When Ga5CoY (P4/mmm) is measured, a = 4.213, c = 6.793 Å (HoCoGa5-type tetragonal, single crystal, 296 K, single-crystal X-ray diffraction). According to DFT (PBE), Ga5CoY in #123 has a cell parameter a of 4.230 Å and a c-axis length of 6.835 Å.
According to vdW-DF2, a neutral H interstitial in IrCu2 in P-3m1 (under -1.5% of biaxial strain in the (0001) plane ({111} on the underlying cubic axes), 27-atom cell) has a DOS near EF (about ±0.4 eV) of 0.614 states/eV per atom.
According to PET-OMAD-S (machine-learned potential), the Pt2GeSi(010) surface in #26 (12.2 Å film) has a surface energy σ of 1.9 J/m2.
According to MACE-MPA-0 (machine-learned potential), Al3Pd2NiY3 in #174 has an isotropic shear modulus μ (Hill approximation) of 33.44 GPa, an aggregate Young's modulus Y (VRH) of 88.26 GPa, a max. Γ phonon freq. (computed cell) of 260.6 cm-1, a mixing energy relative to YPdAl and YNiAl in the P-62m structure of 14.65 meV atom⁻¹, a Hill-averaged Poisson ratio of 0.320 and a longitudinal sound velocity vl (polycrystalline) of 4.676 km/s.